Calculated properties

crystal, space group, system, functional, remark, calculated bandgap [eV], experiment
Cs4H4TeSSe2, "Cm, #8", -, rMS-RPBEl, doubtful: it relaxed to a cell whose proportions differ from the given one's by over 8%, 3.3, -
HfNb3N4, I4/mmm, -, r2SCAN+D3(BJ), -, 0.0, -
Na3InI2Cl4, "P-1, #2", -, r²SCAN, -, 2.5, -
Au2Cu, P-1, -, LDA, -, 0.0, -
SnGe4Si7, "P3m1, #156", -, LDA, -, 0.0, -
Mo3SnS6Se2, "P3m1, #156", -, r2SCAN+D3(BJ)-ATM+SOC, -, 0.0, -
ScInAl2N4, "P-4m2, #115", "biaxial ε∥ = +1.6%, (001) plane", HSE, -, 3.1, -
AlB2-type TiB2, P6/mmm, -, HSEsol, -, 0.0, "band gap = 0 eV (a metal, no gap)"
Ba4CdTe5, "I4/mmm, #139", keeping the Ba4SrTe5 lattice, HSE, -, 1.2, -
LaYCu2Ga2, "P-3m1, #164", -, r2SCAN+D3(BJ)+SOC, -, 0.0, -
Cu2Ga2S5, "P-3m1, #164", keeping the Mn2Ga2S5 lattice, r²SCAN, -, 0.0, -
As2SSe2, "R-3m, #166", "biaxial ε∥ = -2.25%, (0001) plane", r2SCAN+D3(BJ), -, 0.7, "unstrained As2SSe2 (amorphous): optical gap = 1.62 eV (298 K, glass; edge at 15% transmission, 0.178 cm thick (absorption about 8 cm-1), optical transmission)"
Ta2AuMg, "P4/mmm, #123", -, LDA, -, 0.0, -
Zr2PdP3, P-4m2, -, GGA-PBEsol, -, 0.0, -
BaAg2Br8, "I422, #97", "+2% uniaxial deformation along [110], cell otherwise fixed", r²SCAN, doubtful: it relaxed to a cell whose proportions differ from the given one's by over 8%, 0.2, -
Mg2WRh3, P4/mmm, -, HSE, -, 0.0, -
Al5C3N, "P6_3mc, #186", "biaxial ε∥ = +3%, (10-10) plane", HSE12s, -, 1.3, "unstrained Al5C3N (alloy, P63/mmc): band gap = 2.2 eV"
Sc6In3P2N, "C2/m, #12", -, r2SCAN+D3(BJ), -, 0.0, -
wurtzite CdS, P63mc, +0.75% shear strain between [0001] and [1-100], r²SCAN, -, 1.6, unstrained CdS (P63mc): band gap = 2.42 eV (bulk)
Cs2BaCl4, "I4/mmm, #139", -, r2SCAN+D4, -, 5.3, -
ordered Cd0.5Zn0.5O, "C222, #21", -, HSE, -, 1.5, -
t-hafnium oxide, -, -, LC-ωPBE, -, 11.9, HfO2 (phase not stated): band gap = 5.65 eV (300 K)
Cs4Sr4AsPBi2, "I4mm, #107", -, GGA-PBEsol, -, 0.9, -
Mn2PtGe, "P4/mmm, #123", -3.6% [100] uniaxial strain, HSE12, -, 0.0, -
MnTiNbAu, "P4mm, #99", -, HSE, -, 0.0, -
RbScGeCl6, "P312, #149", "-2.25% biaxial strain in (10-10), no Poisson relaxation", GW (G0W0@PBE), -, 5.7, -
Y3TaO7, Cmcm, -, HSE, -, 5.2, -
SrZr2Pt2, "I4/mmm, #139", -, HSE12s, -, 0.0, -
Li3TaTe4, "P-43m, #215", -, PBEsol+SOC, -, 1.7, -
Ba2HfS4, "I4/mmm, #139", -, PBE0, -, 2.2, -
Al3As2P, Imm2, -, N12, -, 1.5, -
LiNaO, "P4/nmm, #129", -, HSE, -, 3.6, -